We ran HISS+SOC on a 2D sheet of BiSbSe2Te in P2_1/m (1L) and found that its calculated band gap is 1.01 eV. In the lab, bulk BiSbSe2Te (tetradymite solid solution, R-3m) shows a band gap of 0.3 eV (77 K, scanning tunneling spectroscopy).
We ran rev-vdW-DF2 on Li2CuSn2 in I41/amd and found that its density of states within about 0.2 eV of the Fermi level is 0.269 states/eV per atom.
We ran HSE06 on a neutral vacant gallium site (VGa) (site 1 of 2) in MnGa2O4 (manganese gallate) in I-4 (simulation box of 35 atoms) and found that its calculated gap between filled and empty levels is 0.000 eV, its net spin moment of the cell is 22 μB and its largest spin moment on one atom is 4.537 μB.
When a lanthanum atom occupying a lutetium lattice site (LaLu) in LuCuSi in P6_3/mmc (1 of 8 replaced) is calculated with HSE06, the substitution energy is 0.25 eV.
When a silver atom occupying a palladium lattice site (AgPd) (next to 6 Au, 2 Cr and 4 Pd) in CrPd3Au2 in P2/m (1 of 12 replaced) is calculated with PET-OMat-S (machine-learned potential), the substitution energy is 0.21 eV.
When ordered HfCuSn0.5Si0.5P in P-4m2 is calculated with PBEsol, the volume is 15.6 Å³ per atom.
We ran r2SCAN on W substituting for Sn in L12 Pt3Sn in Pm-3m (1 in 8) and found that its lattice constant a is 4.017 Å, its mean distance from the doped site to its 12 nearest neighbours is 2.763 Å and its change in volume per atom is -0.598 %.
We ran PBEsol on ordered ZnW0.5Mo0.5N2 in P-6m2 (remark: doubtful: the gap is so narrow that the bands may be inverted) and found that its hole mass (harmonic mean over directions) is 0.734 m_e.
We ran HSE06 on neutral platinum on the zinc site (PtZn) in PtZn2Al in P6_3/mmc (32-atom cell, chemical potentials of the pure elements) (remark: doubtful: it includes the strain energy of another functional's geometry) and found that its defect formation energy is -0.61 eV.
When Au3Ag2In in Pmmn is calculated with HSE06, the density of states within about 0.4 eV of the Fermi level is 0.225 states/eV per atom.
We ran PBEsol on LaZnSi in I4_1md and found that its density of states within about 0.2 eV of the Fermi level is 0.746 states/eV per atom, its shear modulus (Hill average) is 58.84 GPa, its Young's modulus (Hill average) is 142.6 GPa, its elastic constant C11 is 143.3 GPa, its elastic constant C12 is 50.84 GPa and its elastic constant C13 is 44.81 GPa.
When W6Mo in C2/m is calculated with PET-OMAD-S (machine-learned potential), the volume is 15.7 Å³ per atom.
When Pt2Al3 in C2/m is calculated with PET-OMat-S (machine-learned potential), the volume is 16.3 Å³ per atom.
We ran HISS+SOC on Ni2CuTe6 in C2/m and found that its density of states within about 0.4 eV of the Fermi level is 0.429 states/eV per atom.
When a molybdenum atom occupying a copper lattice site (MoCu) in wurtzite-stannite Cu2HgSiSe4 (1 of 8 replaced) is calculated with HSE06, the calculated widest gap near the Fermi level is 0.281 eV and the calculated gap between filled and empty levels is 0.000 eV.
We ran PET-MAD-S 1.6 (machine-learned potential) on Ni10Ag2ZnSb3 in P4mm (intermediate pair) and found that its interaction energy of the pair (negative for attraction) is -0.905 eV.
When a neutral Ga vacancy in BaAu2Ga2 in I4/mmm (25-atom cell) is calculated with r2SCAN+SOC, the density of states within about 0.4 eV of the Fermi level is 0.508 states/eV per atom.
We ran TM on a 2D sheet of Hf2Ti2SnS10 and found that its electron affinity is 5.58 eV.
We ran r2SCAN on a copper substitutional (CuAg) in hcp silver in P6_3/mmc (1 of 36 replaced) and found that its density of states within about 0.4 eV of the Fermi level is 0.266 states/eV per atom.
When ZrTiCu (100) in I4mm (9.2-Å-thick slab) is calculated with LDA, the work function is 3.86 eV.
When SnGe6Si in I-4 is calculated with HSE06, the median energy of the optical transitions is 3.892 eV.
We ran HSE06 on the (110) surface of Ag3TeSe4 in Pmn21 (11.0 Å film) (remark: doubtful: it includes the strain energy of another functional's geometry) and found that its surface energy is 0.04 J/m².
When neutral tantalum on the aluminum site (TaAl) in TaPd6Al in P4/mmm (simulation box of 32 atoms) is calculated with HSE06, the density of states within about 0.4 eV of the Fermi level is 0.403 states/eV per atom.
When Ba3InSb2O9 in P-3m1 is calculated with r2SCAN, the density of states within about 0.4 eV of the Fermi level is 0.054 states/eV per atom.
We ran PBEsol on BaSrHf2O6 in Pm and found that its highest zone-centre vibration of the computed cell is 779.0 cm⁻¹.
We ran r2SCAN on Mn2HfSnO6 in R3 and found that its lattice constant a is 5.369 Å and its lattice constant c is 14.24 Å.
We ran PET-OMat-S (machine-learned potential) on Ni7As2Te in I4/mmm and found that its lowest optical phonon at the zone centre (negative if imaginary) is 82.92 cm⁻¹.
We ran PBEsol on neutral silver on the magnesium site (AgMg) in Mg2Sc3Ag3 in P-1 (simulation box of 32 atoms) (remark: doubtful: it relaxed to a cell whose proportions differ from the given one's by over 8%) and found that its density of states within about 0.4 eV of the Fermi level is 0.871 states/eV per atom.
We ran RPA@r2SCAN on Ga3FeN4 in P-43m (remark: not the ground state) and found that its energy of mixing from GaN and FeN in the F-43m structure is 50.28 meV/atom.
We ran r2SCAN+rVV10 on Pb substituting for In (site 2 of 2) in Sc3In2AlN6 in Amm2 (25% Pb) and found that its calculated widest gap near the Fermi level is 1.125 eV and its calculated gap between filled and empty levels is 0.000 eV.
We ran WC on a bromine atom occupying an iodine lattice site (BrI) in Cs2ScTlI6 in R-3 (1 of 18 replaced) (remark: doubtful: it includes the strain energy of another functional's geometry) and found that its substitution energy is -0.56 eV.
When ordered In0.5Al0.5As0.5Sb0.5 (110) in Pmn2_1 (15.0-Å-thick slab) is calculated with SCAN+rVV10, the calculated band gap is 1.10 eV.